Computed values

Formula, Space group, Case, Method, Remark, Result, expt.
Mo5CrC6, Imm2, -, HSE06 hybrid DFT, -, density of states within about 0.4 eV of the Fermi energy 0.177 states/eV per atom, -
Sr₅Si₂Bi, "I4/mcm, #140", "neutral bismuth vacancy defect, 32-atom cell", vdW-DF3-opt2, -, density of states within about 0.4 eV of the Fermi energy 0.424 states/eV per atom, -
Mn₃Cr₈Si₅, "Pm3̄m, #221", -, DFT-LDA, doubtful, density of states within about 0.4 eV of the Fermi energy 1.406 states/eV per atom; spin polarisation in the vicinity of the Fermi level -25.07 %; largest local magnetic moment (spin contribution) 1.435 μB, -
YAg₂Al, "Fm3̄m, #225", "gold dopant on a silver site, 1 in 32", r2SCAN meta-GGA, "doubtful: the k-mesh, or the interpolation on it, may be too coarse", density of states within about 0.4 eV of the Fermi energy 0.436 states/eV per atom, -
Ta₃MoAs₃P, "Cm, #8", "neutral tantalum vacancy defect (site 1 of 3), 24-atom cell", HISS, -, density of states within about 0.4 eV of the Fermi energy 0.230 states/eV per atom, -
NiCuAl₄, "P3̄m1, #164", "neutral copper vacancy defect, 24-atom cell", r²SCAN-L, -, density of states within about 0.4 eV of the Fermi energy 0.395 states/eV per atom, -
MnPd₉Au₂, "P4/mmm, #123", -, WC, -, density of states within about 0.4 eV of the Fermi energy 1.100 states/eV per atom; largest local magnetic moment (spin contribution) 3.909 μB, -
Ti₅As₂S, "Pbam, #55", -, r²SCAN+rVV10, -, density of states within about 0.4 eV of the Fermi energy 0.689 states/eV per atom, -
Cu8O7, I-4m2, "neutral Cu vacancy (3-fold site), 30-atom cell", r2SCAN meta-GGA, -, density of states within about 0.4 eV of the Fermi energy 0.280 states/eV per atom; largest local magnetic moment (spin contribution) 0.643 μB, -
δ-Pd₂Al₃, -, "antimony dopant on a palladium site, 1 in 12", r²SCAN+SOC, -, density of states within about 0.4 eV of the Fermi energy 0.200 states/eV per atom, -
Hf₅S₂Se₆Te₂, "P3m1, #156", "arsenic dopant on a tellurium site (site 1 of 2), 1 in 6", DFT-LDA, -, density of states within about 0.4 eV of the Fermi energy 0.187 states/eV per atom, -
Ta₄CoP, "I422, #97", "neutral cobalt-on-phosphorus antisite defect, 24-atom cell", r2SCAN meta-GGA, -, density of states within about 0.4 eV of the Fermi energy 0.685 states/eV per atom, -
RbUCuS₃, "Cmcm, #63", "phosphorus dopant on a sulfur site (5-fold site), 1 in 18", DFT-LDA, -, density of states within about 0.4 eV of the Fermi energy 1.030 states/eV per atom; spin polarisation in the vicinity of the Fermi level 94.17 %; total spin magnetic moment of the cell 11 μB; largest local magnetic moment (spin contribution) 1.734 μB, -
ZrIBr₂, "Ama2, #40", -, TM, doubtful: the cell's symmetry or starting geometry may have kept it from a lower structure, density of states within about 0.4 eV of the Fermi energy 0.646 states/eV per atom, -
triclinic CuWO₄, -, -, DFT (PBEsol), not the ground state, density of states within about 0.4 eV of the Fermi energy 0.209 states/eV per atom; spin polarisation in the vicinity of the Fermi level -23.93 %; largest local magnetic moment (spin contribution) 0.607 μB, ordered moment = 0.67 μB (for Cu)
NbAu₃, "P4/mmm, #123", -, r2SCAN meta-GGA, -, density of states within about 0.4 eV of the Fermi energy 0.515 states/eV per atom, -
AuSnSb, "R3, #146", "zinc dopant on a gold site (site 1 of 3), 1 in 12", r²SCAN-L, -, density of states within about 0.4 eV of the Fermi energy 0.454 states/eV per atom, -
BaCaAu₁₀, "Pmmm, #47", "neutral gold vacancy defect (site 1 of 5), 24-atom cell", WC, -, density of states within about 0.4 eV of the Fermi energy 0.336 states/eV per atom, -
MnIn₂S₂Se₂, "Cm, #8", "iron dopant on a manganese site, 1 in 4", r2SCAN meta-GGA, -, density of states within about 0.4 eV of the Fermi energy 0.172 states/eV per atom; spin polarisation in the vicinity of the Fermi level 36.25 %; total spin magnetic moment of the cell 0.755 μB; largest local magnetic moment (spin contribution) 4.219 μB, -
ScGe, Cmcm, -, r2SCAN meta-GGA, -, density of states within about 0.4 eV of the Fermi energy 0.472 states/eV per atom, -
MgIrSn, "P4/nmm, #129", -, r2SCAN meta-GGA, -, density of states within about 0.4 eV of the Fermi energy 0.352 states/eV per atom; G_VRH 39.30 GPa; modulus of elasticity (Hill average) 103.8 GPa; c11 185.5 GPa; c12 54.88 GPa; c13 54.42 GPa, -
YPd₂Cu, "Fmmm, #69", -, BEEF-vdW, -, density of states within about 0.4 eV of the Fermi energy 0.308 states/eV per atom, -
IrCo₄, "I4/mmm, #139", -, r2SCAN meta-GGA, -, density of states within about 0.4 eV of the Fermi energy 0.963 states/eV per atom; spin polarisation in the vicinity of the Fermi level -51.01 %; largest local magnetic moment (spin contribution) 1.916 μB, -
PdNb₂Se₅S, "Cm, #8", -, r²SCAN+D3(BJ), -, density of states within about 0.4 eV of the Fermi energy 0.172 states/eV per atom; PdNb₂S₆–PdNb₂Se₆ mixing energy (C2/m endmembers as reference) -0.455 meV/atom, -
CaPtAs, I41md, -, DFT (PBEsol), -, density of states within about 0.4 eV of the Fermi energy 0.407 states/eV per atom, -
Hf₃Zr₂TaN₆, "P3m1, #156", -, vdW-DF3-opt2, -, density of states within about 0.4 eV of the Fermi energy 0.285 states/eV per atom, -
Hf₅ZrSn₂Ge, "Amm2, #38", -, DFT (PBEsol), -, density of states within about 0.4 eV of the Fermi energy 0.486 states/eV per atom; Hf₆Sn₂Ge–Zr₆Sn₂Ge mixing energy (P6̄2m endmembers as reference) 12.75 meV/atom, -
Co₅Ga₃, "Cmmm, #65", -, r2SCAN meta-GGA, -, density of states within about 0.4 eV of the Fermi energy 0.522 states/eV per atom; spin polarisation in the vicinity of the Fermi level -24.74 %; largest local magnetic moment (spin contribution) 2.189 μB, -
D019 Ni₃Al, -, "neutral nickel vacancy defect, 24-atom cell", r2SCAN meta-GGA, -, density of states within about 0.4 eV of the Fermi energy 0.755 states/eV per atom; spin polarisation in the vicinity of the Fermi level -39.07 %; largest local magnetic moment (spin contribution) 0.331 μB, -
W₂TiMoTe₈, "P1, #1", "bismuth dopant on a molybdenum site, 1 in 4", HSEsol, -, density of states within about 0.4 eV of the Fermi energy 0.311 states/eV per atom, -
TaO, "Pm3̄m, #221", "antimony dopant on a tantalum site, 1 in 12", vdW-DF3-opt2, "doubtful: the average over energy may be far from the value at the Fermi level itself, and can even change the other way", density of states within about 0.4 eV of the Fermi energy 0.300 states/eV per atom, -
MgY₂Pt₃Ge₄, "P4̄m2, #115", "neutral yttrium vacancy defect, 30-atom cell", MS-B86bl, -, density of states within about 0.4 eV of the Fermi energy 0.427 states/eV per atom, -